Calculated properties

DFT-r2SCAN predicts that the (110) surface of Ru4Pt3 (space group I4/mmm) (3.8 Å film) has an electronic DOS in a window of about ±0.2 eV centered on the Fermi energy of 1.445 states/eV per atom.
DFT-PBEsol gives TiSi₂C₃(112̄0) surface (space group P3m1) (film thickness 9.4 Å) a surface energy per unit area of 2.3 J/m2.
TASK gives a neutral As-on-Pd antisite (next to 3 As, 8 Pd and 1 Pt) in PtPd8As2 (space group P-1) (33-atom cell) an electronic DOS in a window of about ±0.4 eV centered on the Fermi energy of 0.551 states/eV per atom.
DFT-PBEsol predicts that BaCuMnSe₃(110) surface (space group Cmcm) (film thickness 3.8 Å) has a surface energy per unit area of 0.4 J/m2.
SCAN predicts that LaFeSi₃ (space group I4mm) has an electronic DOS in a window of about ±0.4 eV centered on the Fermi energy of 0.448 states/eV per atom.
r2SCAN+D3(BJ) gives neutral selenium on the tellurium site (site 1 of 2) in Hf₅S₅Se₃Te₂ (space group Cm) (30-atom supercell) an average outward relaxation of the first-neighbor shell around the defect of -0.036 Å and a maximum host-atom displacement of 0.041 Å.
DFT-PBEsol predicts that In₂Te(0001) surface (space group P3̄m1) (film thickness 16.6 Å) has an electronic DOS in a window of about ±0.2 eV centered on the Fermi energy of 0.375 states/eV per atom.
DFT-PBEsol gives Si substituting for In (site 3 of 4) in In3AsSb2 (space group P-4m2) (1 in 12) (remark: doubtful) a substitution energy of 1.0 eV.
PBEsol+DMFT predicts that the (11-20) surface of SrRuFeO6 (space group P312) (5.0 Å film) has a largest paramagnetic-state d-shell local moment at long times of 3.718 Bohr magnetons and a maximum equal-time d-shell moment of 3.853 Bohr magnetons.
HSE12s gives CuIrS₂(112̄0) surface (space group R3̄m) (film thickness 10.7 Å) a calculated bandgap of 1.2 eV.
DFT (LDA) predicts that TiAl3N4 (space group I4/mmm) has an electronic DOS in a window of about ±0.4 eV centered on the Fermi energy of 0.272 states/eV per atom.
DFT-HSE06 predicts that neutral gold on the niobium site (next to 14 Nb) in Nb₅Au₂ (space group I4/mmm) (35-atom supercell, Au-rich conditions) (remark: doubtful: it includes the strain energy of another functional's geometry) has a defect formation enthalpy ΔHf of 0.0 eV.
HISS gives the (001) surface of K4InBr5 (space group I4/m) (9.8 Å film) (remark: doubtful: it includes the strain energy of another functional's geometry) a surface energy per unit area of 0.1 J/m2.
PET-OMAD-S (machine-learned potential) predicts that LaPdSb₂(100) surface (space group P4/nmm) (film thickness 4.5 Å) has a surface energy per unit area of 0.7 J/m2.
PBEsol+D3(BJ) gives Ba₄Cd₂AsP₃ (space group Cm) (remark: doubtful: it includes the strain energy of another functional's geometry) a formation energy referenced to the Ibam phases of Ba₂CdAs₂ and Ba₂CdP₂ of 1.522 meV atom⁻¹.
DFT-HSE06 predicts that antimony substituting for bismuth (8-fold site) in CaCuBi₂ (space group P4/nmm) (on 1 of 16 sublattice sites) has a substitution energy of -0.1 eV.
DFT-HSE06 gives the (100) surface of CaTiN2 (space group Pmmn) (5.4 Å film) a calculated bandgap of 2.5 eV.
HSE12 predicts that InAl₅N₄P₂ (space group Cm) has an electronic DOS in a window of about ±0.4 eV centered on the Fermi energy of 0.018 states/eV per atom.
DFT-PBEsol gives a neutral Ba vacancy in Ba3ZnO4 (space group R-3c) (32-atom cell, from the pure elements) a defect formation enthalpy ΔHf of 6.7 eV.
MACE-MPA-0 (machine-learned potential) predicts that Cr₂NbMoN₄ (space group P3m1) has a heat of formation of -0.5 eV per atom.
DFT-r2SCAN gives a neutral yttrium self-interstitial in YScFe₂CGe₂ (space group Cm) (28-atom supercell) an electronic DOS in a window of about ±0.4 eV centered on the Fermi energy of 0.529 states/eV per atom.
DFT-PBEsol gives the (100) surface of MgPt5Al2 (space group I4/mmm) (4.0 Å film) a work function φ of 4.7 eV.
r2SCAN+rVV10 gives molybdenum substituting for tin in Sr₂SnO₄ (space group P4₂/ncm) (on 1 of 4 sublattice sites) (remark: doubtful: differences from other cells or methods may come from unequal k-meshes, smearings or other settings) a maximum atom-resolved spin moment of 1.195 Bohr magnetons.
DFT-HSE06 predicts that the (110) surface of NaRaIrH6 (space group F-43m) (5.6 Å film) has an IP of 5.2 eV.
PET-OMat-S (machine-learned potential) predicts that Rh₂Pt₄In₅Sn₃ (space group Pm) has a bulk modulus B of 99 GPa.
DFT-r2SCAN predicts that a neutral nitrogen-site vacancy (site 3 of 3) in ZrNb₅N₆ (space group P6̄m2) (48-atom supercell) has an electronic DOS in a window of about ±0.4 eV centered on the Fermi energy of 0.300 states/eV per atom.
DFT-HSE06 predicts that Rb₂Li₂PbO₄(010) surface (space group C2/m) (film thickness 6.9 Å) has an IP of 4.8 eV.
PET-OMat-S (machine-learned potential) predicts that CaCu₄SbAs (space group Cmmm) has a mean atomic volume of 17 Å3/atom.
DFT-r2SCAN predicts that zinc substituting for cobalt (site 4 of 4) in Co₈Ge₅Si₃ (space group R3) (on 1 of 16 sublattice sites) has an electronic DOS in a window of about ±0.4 eV centered on the Fermi energy of 0.384 states/eV per atom.
DFT-PBEsol predicts that MgLa₄Cu (space group P4/mmm) has a stiffness matrix element C33 of 29.07 GPa, a stiffness matrix element C44 of 26.79 GPa and a Poisson's ratio (Voigt–Reuss–Hill average) of 0.270.
When MgCeCu2 (P63/mmc) is measured, a = 4.657, c = 8.654 Å (polycrystal, X-ray diffraction). DFT-PBEsol predicts that MgCeCu₂ (space group P6₃/mmc) has a unit-cell edge length a of 4.557 Å, a c of 8.285 Å, a mass density of 6.497 g/cc, a mean NN distance of 2.715 Å and a minimum interatomic distance of 2.655 Å.
DFT-r2SCAN predicts that a neutral Al vacancy (next to 2 As and 2 Sb) in In2AlAsSb2 (space group Pm) (24-atom cell) has an average outward relaxation of the first-neighbor shell around the defect of -0.217 Å and a maximum host-atom displacement of 0.476 Å.